Computed values

Within DFT (r2SCAN), trigonal Fe<sub>2</sub>Sn<sub>3</sub>S<sub>6</sub> [#157] is found to have a total magnetic moment per atom of 0.00 μB per atom.

tetragonal Li<sub>2</sub>CdGeSe<sub>4</sub> [#121] was studied in HSEsol, where its calculated minimum direct band gap equals 2.39 eV, its density equals 4.49 g/cm^3 and its formation energy with respect to competing phases equals 7 meV per atom. As measured, Li2CdGeSe4 (Pna21) has a band gap of 2.5 eV (powder, diffuse reflectance). As measured, Li2CdGeSe4 (orthorhombic) has a density of 4.357 g/cm³ (X-ray density).

Within r²SCAN+U, monoclinic Mn<sub>3</sub>Mo<sub>3</sub>O<sub>8</sub> [#12] is found to have a maximum local moment m<sub>max</sub> of 4.01 Bohr magnetons, a net magnetization of 0.20 T and an energy of the lowest non-ferromagnetic order relative to the ferromagnetic state of -117 meV per magnetic atom.

Within a fit to the RPA's screening (on r²SCAN's bands), Cs2Ga2GeAs4 [Ibam] is found to have a screening parameter of 1.14 Å⁻¹.

Within r²SCANh, hexagonal ordered Ga<sub>0.25</sub>Al<sub>0.75</sub>P [#186] is found to have a calculated minimum direct band gap of 2.29 eV, a density of 2.79 g/cm^3 and a formation energy with respect to competing phases of 10 meV per atom.

Within r²SCAN+rVV10, orthorhombic PbBiO<sub>2</sub>Br [#63] is found to have an E<sub>form</sub> of -1.38 eV atom⁻¹.

Within PBEsol+DMFT at 600 K, paramagnetic, CoCl [P63/mmc] (double counting: following, kelvin: 600) is found to have a DMFT gap in the paramagnetic phase of 2.3 eV, a largest PM-state long-lived site magnetic moment along one axis calculated with DMFT of 1.9 Bohr magnetons and a largest unscreened (instantaneous) local moment along one axis within DMFT of 1.97 Bohr magnetons.

Within r²SCAN+rVV10, tetragonal RbSc<sub>2</sub>Cl<sub>2</sub>F<sub>5</sub> [#139] is found to have a bulk elastic modulus of 30 GPa.

tetragonal Zn<sub>2</sub>SnSe<sub>4</sub> [#111] was studied in hybrid DFT (HSE06), where its V/N equals 25.9 Å3/atom.

Within DFT (r2SCAN), cubic CsAu<sub>2</sub>Sb [#227] is found to have a V/N of 51.9 Å3/atom.

Within DFT (r2SCAN), alpha-MoCl<sub>3</sub> (transition: Néel) is found to have a magnetic disordering energy of 82 meV per spin, a ratio of spin-disordered to spin-ordered local moment magnitude of 103 % and a change in pressure from ordered to disordered local moments of 0.7 GPa.

tetragonal CsMn<sub>4</sub>AsS<sub>3</sub> [#107] was studied in DFT (r2SCAN), where its density equals 4.19 g/cm^3, its formation energy with respect to competing phases equals 82 meV per atom, its cohesive energy of the solid equals 3.77 eV atom⁻¹ and its density of states at the Fermi level equals 0.13 per eV per atom.